Calculated properties

| Crystal | Space group | Case | Method | Result | expt. |
|---|---|---|---|---|---|
| GaNa2IO6 | R3 | - | r²SCAN | formation enthalpy -1.4 eV atom⁻¹ | - |
| ZnPt14Ge | R3m | - | r²SCAN | modulus of rigidity (G) 51 GPa; Young's modulus of elasticity 143 GPa | - |
| Ag2CuTi (201) surface | Pmmn | - | r²SCAN | specific surface energy 1.3 J/m^2 | - |
| IrSiP | Pmn21 | elements: metals | r²SCAN | formation energy of the most stable exchange antisite pair 4.32 eV | - |
| CaSi4O9 | P21/c | - | r²SCAN | formation enthalpy -3.0 eV atom⁻¹ | - |
| V5GaC2 | Immm | (103) surface | r²SCAN | E_vac − E_F 4.9 eV | - |
| Al8Li3FrSb4Te8 | I-4m2 | - | HSE | theoretical minimum direct energy gap 1.77 eV; theoretical E_gap with SO coupling 1.60 eV | - |
| Ga6Cd2S11 | C2 | - | r²SCAN | magnetic moment per atom 0.0 μ_B/atom | - |
| Ta3Sn3Al4S20 | P1 | - | r²SCAN | formation enthalpy -0.9 eV atom⁻¹ | - |
| InMgPTe | Pmn21 | - | the study of doping limits (r²SCAN+rVV10, against HSE06's band edges) | lowest Fermi level attainable by p-type doping, referenced to the VBM 0.62 eV; E_CBM − E_pin for n-type doping 0.04 eV; min(n-type doping limit below CBM, p-type doping limit above VBM) 0.04 eV | - |
| Ni4RaO8 | R-3m | - | r²SCAN+U | density 5.35 g/cm³; E_compound − E_competing phases 50 meV atom⁻¹ | - |
| BiMgSbO6 | P42nm | - | r²SCAN+rVV10 | magnetic moment per atom 0.0 μ_B/atom | - |
| elpasolite CrKCs2F6 | - | - | r²SCAN+U | density 4.30 g/cm³; E_compound − E_competing phases -45 meV atom⁻¹ | - |
| Mo5Sb2P4 | P-6m2 | - | r²SCAN | density 7.20 g/cm³; E_compound − E_competing phases 51 meV atom⁻¹; E_coh 4.72 eV atom⁻¹; N(E_F) 0.53 per eV per atom | - |
| quicklime | P63/mmc | - | HSEsol | average volume per atom 16 A^3/atom | CaO (Fm-3m): volume = 13.95 Å³/atom (298 K, diffraction) |
| W2AlGeSi2 | Aem2 | - | r²SCAN | formation enthalpy -0.2 eV atom⁻¹ | - |